According to r2SCAN, Hf2VCo5B2 [P4/mbm] has a formation energy of -0.44 eV/atom.
According to r2SCAN, Ni3Sb2S2 [I213] has a theoretical band gap of 0.00 eV.
At the PBE level, Sr3GeO [Pnma] shows a volume of 26.3 Å³/atom. In experiments on it, the volume is 25.73 Å³/atom (diffraction).
At the r2SCAN level, NiFeZr4 [No. 97] shows a bulk modulus of 104 GPa.
According to r2SCAN, V4MnO5 [No. 12] (transition: Néel) has an energy of disordered spins above the order of 116 meV per spin, a share of their size that disordered spins keep of 101 % and a change of pressure as the spins disorder of 2.6 GPa.
At the r2SCAN level, ZnK2Ge3 [No. 191] shows a net magnetic moment of 0.00 μB/atom.
According to HSE06, Ga2PdS4 [No. 74] has a theoretical least direct gap of 0.56 eV.
At the r2SCAN level, Li3(CN2)(N3) [Cm] shows a volume of 12.7 Å³/atom.